tetragonal Ti₂ZrLuP₂ (I4mm), biaxially strained by +1.5% in the (001) plane by DFT (LDA) → volume per atom 17 Å³/atom
monoclinic MgPbSSe (C2/m) by hybrid DFT (HSE06) → lowest ω_opt(Γ) (< 0 if imaginary) 33.03 cm⁻¹
tetragonal CuMo₂Ti₃ (P4/mmm) by DFT (PBEsol) → ρ(300 K) 36 uOhm cm
trigonal Al₂Cu₂MgBa (P-3m1) by r2SCAN+SOC → density of states N(E) averaged over approximately E_F ± 0.2 eV 0.421 states/eV per atom
orthorhombic VNa₃S₂Se₂ (Cmm2) by hybrid DFT (HSE06) (remark: doubtful) → directionally averaged hole effective mass (harmonic mean) 4.055 m_e
In4AlGaP4Sb2 (P1) by hybrid DFT (HSE06) → lowest ω_opt(Γ) (< 0 if imaginary) 49.95 cm⁻¹
Cu3Au-type Cu₃Pd, at a pressure of 1.5 GPa by r2SCAN-L → density of states N(E) averaged over approximately E_F ± 0.2 eV 0.379 states/eV per atom, average Fermi velocity 6.996 10⁵ m/s
V6CN2 (P312) by BEEF-vdW → formation energy -0.8 eV/atom
hexagonal ScBC (P6₃/mmc) by r2SCAN+D3(BJ)-ATM → formation energy -0.7 eV/atom
hexagonal Al₃NiPtCuZr₃ (P-6) by DFT (r2SCAN) → phonon contribution to the basal-plane electrical resistivity at 300 K 101.7 uOhm cm, ρ_ph(300 K) along c 27.00 uOhm cm, EPC constant λ 0.302, electronic mean free path at T = 300 K 5.548 nm
monoclinic VScO₄ (P2/c), at a pressure of 6 GPa by hybrid DFT (HSE06) → calculated band gap 3.4 eV [experiment: VScO4 (I41/amd) at ambient pressure: optical gap = 3.49 eV (77 K, lowest band of the luminescence excitation spectrum)]
tetragonal Ni₂PtPdGeSi (P4mm) by DFT (r2SCAN) → density of states N(E) averaged over approximately E_F ± 0.4 eV 0.201 states/eV per atom
Ni3In (P63/mmc), +4.5% biaxial strain in the (11-20) plane, other dimensions held by AM05 → density of states N(E) averaged over approximately E_F ± 0.2 eV 1.238 states/eV per atom, spin polarisation near the Fermi level -42.66 %, maximum local spin moment 0.206 μ_B
RbLiZnSe2 (I-4m2) by PET-OMAD-S+D3(BJ) (machine-learned potential) → lowest ω_opt(Γ) (< 0 if imaginary) 79.62 cm⁻¹, mean κ_lat (T = 300 K) 3.081 W m-1 K-1, κ_L (⊥ c, 300 K) 3.747 W m-1 K-1, c-axis κ_lat at 300 K 1.749 W m-1 K-1, average κ_L at 300 K (isotopically pure) 3.162 W m-1 K-1
monoclinic AlMgTlI₂Br₄ (C2) by TASK → electron effective mass m* 0.81 m_e
InAl4P3Bi2 (R3m) by SCAN0 → calculated band gap 1.1 eV